tetragonal BaNiSi (100) in P4/nmm, 8.0 Å film
functional: PBEsol
work function: 2.75 eV

tetragonal NNb$_2$Zr (100) in P4/nmm, 9.8 Å film
functional: MS0
work function: 3.34 eV

monoclinic Cu$_2$GaY$_2$ (100) in C2/c, 9.1 Å film
functional: optPBE-vdW
work function: 3.08 eV

hexagonal IrPTi (10-10) in P-62m, 10.7 Å film
functional: r²SCAN
work function: 3.99 eV

Nb2CoAl3, (10-10) film, about 13 Å thick (on the ordered crystal's own axes), with Ru for the outermost Al
functional: HSE06
work function: 4.32 eV

orthorhombic CuSc$_3$ (010) in Pnma, 8.7 Å film
functional: r²SCAN
work function: 3.23 eV

delafossite YCuO2 in R-3m, (10-10) surface, 6.1 Å film
functional: PBEsol
work function: 4.55 eV

orthorhombic GeMoZr (100) in Pnma, 14.0 Å film
functional: LDA
work function: 3.44 eV

Co4PdNi in Amm2, (110) surface, 5.4 Å film
functional: PBEsol
work function: 4.67 eV

ZrNiGa in P-62m, (10-10) surface, 5.9 Å film
functional: HSE06
work function: 3.78 eV

hexagonal CaGeZn (11-20) in P6$_3$/mmc, 6.4 Å film
functional: r2SCAN+rVV10
work function: 4.16 eV

NiCu5 in Amm2, (010) surface, 7.5 Å film
functional: LDA
work function: 4.75 eV

orthorhombic CHf$_6$N$_5$ (010) in Cmmm, 13.6 Å film
functional: WC
work function: 2.12 eV

CsCl-type CdLu (110) in Pm-3m, 10.2 Å film
functional: PBEsol
work function: 3.87 eV

CaHf2Ir2 in I4/mmm, (100) surface, 8.8 Å film
functional: optB86b-vdW
work function: 3.68 eV

orthorhombic cobalt monoboride (CoB) in Pnma, (110) face, 3.9 Å film
functional: MVS
remark: doubtful
work function: 5.10 eV

monoclinic FePdSb$_4$ (010) in P2$_1$/c, 12.7 Å film
functional: HSE06
remark: doubtful: the cells may differ in a second way, such as a distortion that only some of them made, so their differences needn't come from the stated change
work function: 4.36 eV

Ta3Mo2Fe in P4/mmm, (110) surface, 4.5 Å film
functional: HSE06
remark: doubtful
work function: 4.60 eV

tetragonal CaMnNiP₂(100) in I4̄m2, slab thickness = 3.8 Å
functional: PBEsol+SOC
work function: 3.47 eV

AuHf$_2$Pd$_2$, slab model of the (001) surface, about 10 Å thick (on the ordered crystal's own axes), with Ag for the outermost Au
functional: r²SCAN
work function: 4.26 eV

MgAg8Sn2 in C2/m, (110) surface, 7.9 Å film
functional: HSEsol
work function: 4.24 eV

tetragonal Al$_5$Rh$_4$Ti (110) in P4/mmm, 8.3 Å film
functional: r²SCAN
work function: 4.69 eV

WRu5, (10-10) film, about 8 Å thick ({11-20} on the underlying hexagonal axes)
functional: LDA
work function: 4.47 eV

orthorhombic PdV (100) in Pnma, 4.6 Å film
functional: PBEsol
work function: 4.70 eV

trigonal Co$_2$GaGe$_2$ (0001) in P-3m1, 4.7 Å film
functional: HSE06
work function: 5.00 eV

Ge4C in R-3m, (11-20) surface, 5.6 Å film
functional: vdW-DF2
work function: 4.78 eV

monoclinic In$_3$Se$_4$ (010) in C2/m, 9.9 Å film
functional: LDA
work function: 4.80 eV

tetragonal Hf$_4$N$_4$Ta (001) in I4/m, 4.5 Å film
functional: r²SCAN
work function: 2.91 eV

monoclinic MnMo$_2$V$_6$ (001) in C2/m, 6.3 Å film
functional: HSE06
work function: 3.54 eV

orthorhombic FeScZr$_2$ (110) in Pnma, 7.7 Å film
functional: LDA
work function: 3.28 eV

face-centered cubic palladium (111), 17.9 Å film
functional: r²SCAN
work function: 5.26 eV
experimental value: work function 5.55 eV ((111) face)

Nb2CuZn3 in P63/mmc, (10-10) surface, 8.7 Å film
functional: BEEF-vdW
work function: 4.02 eV